Simulation summary

## ordered Ba0.5Sr0.5LaTi2O6 (I4/mmm)
DFT-r2SCAN results
density: 5.976 g/cm³
mean distance to the nearest neighbour: 2.126 Å
lattice constant a: 5.591 Å
lattice constant c: 15.75 Å
mean distance from Ba to its 12 nearest neighbours: 2.852 Å
mean distance from Sr to its 12 nearest neighbours: 2.836 Å

## BaPt2CuAu2 (Cccm)
DFT-r2SCAN results
density: 13.67 g/cm³
mean distance to the nearest neighbour: 2.796 Å
lattice constant a: 5.488 Å
lattice constant b: 9.967 Å
lattice constant c: 8.748 Å
mean distance from Au to its 8 nearest neighbours: 2.782 Å

## ordered CuSi0.5Ge0.5O3 (Pmm2)
r²SCAN+D3(BJ) results
density: 4.631 g/cm³
mean distance to the nearest neighbour: 1.743 Å
lattice constant a: 2.912 Å
lattice constant b: 8.467 Å
lattice constant c: 4.710 Å
mean distance from Si to its 4 nearest neighbours: 1.651 Å

## Ta2TiNb3Pt2 (C2)
DFT-r2SCAN results
density: 13.15 g/cm³
mean distance to the nearest neighbour: 2.634 Å
lattice constant a: 7.302 Å
lattice constant b: 7.297 Å
lattice constant c: 5.112 Å
β of the conventional cell: 90.12 °

## Y2CuAgSe4 (Pm)
DFT-HSE06 results
density: 5.546 g/cm³
mean distance to the nearest neighbour: 2.586 Å
mean distance from Cu to its 4 nearest neighbours: 2.502 Å
mean distance from Ag to its 4 nearest neighbours: 2.658 Å

## ordered LaP0.25Sb0.25As0.5 (Cmmm)
DFT-r2SCAN results
density: 5.827 g/cm³
mean distance to the nearest neighbour: 3.086 Å
lattice constant a: 8.858 Å
lattice constant b: 12.51 Å
lattice constant c: 4.415 Å
mean distance from As to its 6 nearest neighbours: 3.128 Å

## Zr4IrRhCo2 (Amm2)
DFT-r2SCAN results
density: 9.336 g/cm³
mean distance to the nearest neighbour: 2.708 Å
lattice constant a: 4.259 Å
lattice constant b: 3.324 Å
lattice constant c: 19.55 Å
mean distance from Ir to its 11 nearest neighbours: 2.902 Å

## Ce2PtRh5B2 (I4/mmm)
DFT-PBEsol results
density: 11.29 g/cm³
mean distance to the nearest neighbour: 2.269 Å
lattice constant a: 5.955 Å
lattice constant c: 8.386 Å
mean distance from Rh to its 2 nearest neighbours: 2.098 Å
mean distance from Pt to its 2 nearest neighbours: 2.125 Å

## ordered Sr0.5Ca0.5TiF6 (R-3m)
DFT-HSE06 results
density: 3.677 g/cm³
mean distance to the nearest neighbour: 1.955 Å
lattice constant a: 7.102 Å
lattice constant c: 14.00 Å
mean distance from Sr to its 12 nearest neighbours: 2.793 Å
mean distance from Ca to its 12 nearest neighbours: 2.629 Å

## Ag2SiSTe2 (Cmc2_1)
DFT-HSE06 results
density: 5.419 g/cm³
mean distance to the nearest neighbour: 2.431 Å
lattice constant a: 13.25 Å
lattice constant b: 7.427 Å
lattice constant c: 6.614 Å
mean distance from S to its 4 nearest neighbours: 2.439 Å

## ordered Ba1.5Ca0.5Pt3Cu (R3m)
DFT-r2SCAN results
density: 11.99 g/cm³
mean distance to the nearest neighbour: 2.851 Å
lattice constant a: 5.659 Å
lattice constant c: 26.21 Å
mean distance from Ca to its 16 nearest neighbours: 3.266 Å
mean distance from Ba to its 16 nearest neighbours: 3.304 Å

## Pd2PtAu7Ag (Cm)
DFT-r2SCAN results
density: 17.03 g/cm³
mean distance to the nearest neighbour: 2.834 Å
lattice constant a: 14.62 Å
lattice constant b: 4.079 Å
lattice constant c: 6.419 Å
β of the conventional cell: 105.2 °

## PdPtAg2O4 (P2/m)
DFT-r2SCAN results
density: 9.001 g/cm³
mean distance to the nearest neighbour: 2.051 Å
lattice constant a: 6.194 Å
lattice constant b: 3.063 Å
lattice constant c: 6.386 Å
β of the conventional cell: 117.7 °

## Ni2Cu3Ag3Al2 (Pm)
DFT-r2SCAN results
density: 8.271 g/cm³
mean distance to the nearest neighbour: 2.552 Å
lattice constant a: 4.606 Å
lattice constant b: 2.770 Å
lattice constant c: 10.80 Å
β of the conventional cell: 92.96 °

## Zn2In2PNO2 (Pm)
DFT-r2SCAN results
density: 5.773 g/cm³
mean distance to the nearest neighbour: 2.092 Å
lattice constant a: 5.697 Å
lattice constant b: 3.651 Å
lattice constant c: 6.051 Å
β of the conventional cell: 91.18 °

## LiAgCu4Ga2S8 (Amm2)
DFT-PBEsol results
density: 4.296 g/cm³
mean distance to the nearest neighbour: 2.265 Å
lattice constant a: 7.577 Å
lattice constant b: 7.584 Å
lattice constant c: 10.29 Å
mean distance from Ag to its 4 nearest neighbours: 2.430 Å

## CoNiAuAgSn4 (Cm)
DFT-r2SCAN results
density: 9.542 g/cm³
mean distance to the nearest neighbour: 2.605 Å
lattice constant a: 12.82 Å
lattice constant b: 4.110 Å
lattice constant c: 7.133 Å
β of the conventional cell: 123.8 °

## NbMoO5 (P4/nmm)
DFT-r2SCAN results
density: 4.554 g/cm³
mean distance from Mo to its 4 nearest neighbours: 1.795 Å

## Li2IrBr4Cl2 (P-1)
r²SCAN+D3(BJ) results
density: 4.833 g/cm³
mean distance to the nearest neighbour: 2.433 Å
lattice constant a: 6.357 Å
lattice constant b: 6.368 Å
lattice constant c: 6.852 Å
mean distance from Cl to its 3 nearest neighbours: 2.432 Å

## ordered WTe1.25S0.75 (Cm)
r²SCAN+rVV10 results
density: 8.854 g/cm³
mean distance to the nearest neighbour: 2.535 Å
lattice constant a: 28.22 Å
lattice constant b: 3.392 Å
lattice constant c: 5.827 Å
β of the conventional cell: 98.85 °

## TaMo2SeS5 (Cm)
r²SCAN+D3(BJ) results
density: 6.052 g/cm³
mean distance to the nearest neighbour: 2.424 Å
lattice constant a: 16.93 Å
lattice constant b: 3.257 Å
lattice constant c: 6.373 Å
β of the conventional cell: 107.0 °

## magnesium orthogermanate (Mg2GeO4) (Pnma)
DFT-r2SCAN results
density: 4.054 g/cm³
mean distance to the nearest neighbour: 1.844 Å
lattice constant a: 10.27 Å
lattice constant b: 6.013 Å
lattice constant c: 4.912 Å
mean distance from Ge to its 4 nearest neighbours: 1.766 Å
expt.: density = 4.029 g/cm³ (olivine, single crystal, 298 K), a = 10.304, b = 6.032, c = 4.913 Å (on the paper's own axes)

## Ag3Cu2 (P-3m1)
DFT-PBEsol results
density: 9.350 g/cm³
mean distance from Ag to its 6 nearest neighbours: 2.634 Å

## NiCo3Ru (Cmcm)
DFT-PBEsol results
density: 10.24 g/cm³
mean distance to the nearest neighbour: 2.464 Å
lattice constant a: 3.510 Å
lattice constant b: 17.62 Å
lattice constant c: 3.530 Å
mean distance from Ru to its 12 nearest neighbours: 2.511 Å